Within evGW0@r2SCAN, BiAlO3 (C2/m) (+1% biaxial strain parallel to (001)) is found to have a calculated minimum vertical band gap of 4.771 eV.
β-indium monoselenide (-1% uniaxial deformation along [1-100]) was studied in DD-r2SCANH, where its calculated bandgap energy equals 1.71 eV. Experiment gives InSe (P63/mmc) a band gap of 1.34 eV (as the energy of the lowest free exciton, at 17 K, by optical absorption, on a single crystal).
Within DFT-PBEsol, TaTlBa2O6 (Fm-3m) is found to have an average electronic part of the relative permittivity of 5.307, an orientationally averaged refractive index in the long-wavelength limit of 2.304 and a birefringence Δn (ne − no) of 0.000.
Within DFT (LDA), ordered Sn0.5Si0.5O2 (Cmmm) (remark: without LO-TO splitting) is found to have an ω_max(Γ) of 847 cm⁻¹.
TaNbAsP (Imm2) was studied in PET-OMat-S (machine-learned potential) (remark: without LO-TO splitting), where its ω_max(Γ) equals 367 cm⁻¹.
ordered Ba2SeBr0.5Cl1.5 (Cm) was studied in PET-OMAD-S+D3(BJ) (machine-learned potential), where its Voigt–Reuss–Hill shear modulus equals 14.71 GPa, its aggregate Young's modulus Y (VRH) equals 38.88 GPa, its polycrystalline Poisson's ratio ν (Hill average) equals 0.321, its aggregate compressional wave velocity VP equals 3.494 km/s, its S-wave velocity of the polycrystalline material equals 1.794 km/s and its ΘD (elastic) equals 187.5 K.
B1 cadmium oxide (-2.25% biaxial strain parallel to (110)) was studied in DFT-r2SCAN, where its lowest optical phonon frequency at Γ (imaginary shown as negative) equals 248.9 cm⁻¹.
Within CHGNet 0.3.0 (machine-learned potential), ordered PtAl0.25Ga0.75Ge (P-43m) (+2% uniaxial deformation along [001]) (remark: without LO-TO splitting) is found to have an ω_max(Γ) of 165 cm⁻¹.
Within DFT-r2SCAN, ordered In2As0.5P0.5Bi (I-4) (-0.75% biaxial strain parallel to (001)) is found to have a cell volume per atom of 32.0 A^3/atom.
4H hexagonal silver (-1% biaxial strain parallel to (0001)) was studied in EAM (force field), where its cell volume per atom equals 16.9 A^3/atom. When unstrained Ag (P63/mmc) is measured, the volume is 18.04 Å³/atom (diffraction).
SnZn2Ba (R-3m) was studied in SevenNet-0 (machine-learned potential), where its cell volume per atom equals 27.0 A^3/atom.
AlTa2HfC4 (Pmmm) was studied in DFT-HSE06 (remark: doubtful: it includes the strain energy of another functional's geometry), where its formation energy per atom equals -0.57 eV per atom.